## Sr2IrO4 (space group P-62m), (11-21) surface
DFT (r2SCAN) results
remark: may be polar
surface energy: 1.04 J/m²

## Cs2NaP3O9 (space group P213), temperature: 300
Boltzmann equation in r2SCAN results
mean lattice thermal conductivity in r2SCAN at 300 K: 0.39 W/(m K)
lattice thermal conductivity in its worst direction at 300 K by the Boltzmann equation in r2SCAN: 0.39 W/(m K)
ratio of the best direction's lattice thermal conductivity to the worst's at 300 K by the Boltzmann equation in r2SCAN: 1.00
mean width of the phonons, as a share of their frequency, at 300 K by the Boltzmann equation in r2SCAN: 6.80 %
share of the lattice thermal conductivity that is tunnelling between modes at 300 K by the Boltzmann equation in r2SCAN: 59.00 %

## ordered SnTe$_{0.8}$Se$_{0.2}$ (space group No. 87), (1 1 2)-oriented surface
r2SCAN+rVV10 results
surface energy: 0.37 J/m²

## CdGeS (space group No. 31)
r2SCAN+rVV10 results
formation energy: -0.45 eV per atom

## Lu$_2$CuFeO$_6$ (space group No. 14)
r2SCAN+U with independent particles and r2SCAN+U's gap, where absorption reaches 1 per μm results
photon energy at which absorption reaches 1 per μm: 0.30 eV

## BaZnBr4 (space group Pnna)
DFT (r2SCAN) results
magnetic moment: 0.00 μB per atom

## Ta$_5$Sn$_2$Ge (space group No. 140), element: Sn, temperature: 1200, vacancies: 2
PET-MAD, by classical dynamics results
remark: an upper limit
log10 of Sn's tracer diffusion coefficient (or its upper limit) at 1200 K with 2% of its sites empty, in dynamics under a universal potential: -8.13 cm²/s

## AgNbO3 (space group R3c)
r2SCAN+rVV10 results
formation energy: -2.13 eV per atom

## HfTaP$_2$ (space group No. 44)
DFT (r2SCAN) results
shear modulus: 109 GPa
Young's modulus: 271 GPa

## CaBi (space group No. 194)
rev-vdW-DF2 results
volume: 34.3 Å³ per atom

## BeSiO$_3$ (space group No. 167)
hybrid DFT (HSE06) results
theoretical band gap: 8.25 eV

## AlF3 (space group Fd-3m)
DD-RSH-CAM results
theoretical excess of the least direct gap over the band gap by DD-RSH-CAM: 0.41 eV

## 4H-InSb (space group P63mc)
hybrid DFT (HSE06) results
theoretical least direct gap: 0.30 eV
density: 5.60 g/cm³
energy above competing phases: -220 meV/atom
experimental value: InSb (cubic, F-43m): density = 5.775 g/cm³ (300 K); InSb (zinc blende, F-43m): band gap = 0.23 eV (literature experimental data extrapolated to 0 K)

## 4H-GaP, temperature: 300
Boltzmann equation in the hybrid HSE06 results
mean lattice thermal conductivity in HSE06 at 300 K: 96.8 W/(m K)
lattice thermal conductivity in its worst direction at 300 K by the Boltzmann equation in HSE06: 85.00 W/(m K)
ratio of the best direction's lattice thermal conductivity to the worst's at 300 K by the Boltzmann equation in HSE06: 1.21
mean width of the phonons, as a share of their frequency, at 300 K by the Boltzmann equation in HSE06: 0.54 %
share of the lattice thermal conductivity that is tunnelling between modes at 300 K by the Boltzmann equation in HSE06: 0.11 %
experimental value: GaP (cubic, F-43m): thermal conductivity = 75.2 W/(m K) (298 K)

## Y4C3 (space group I-43d), (100) surface
DFT (r2SCAN) results
work function: 2.60 eV

## CsTi$_2$SbO$_6$ (space group No. 173), (11$\bar{2}$0)-oriented surface
DFT (r2SCAN) results
surface energy: 0.47 J/m²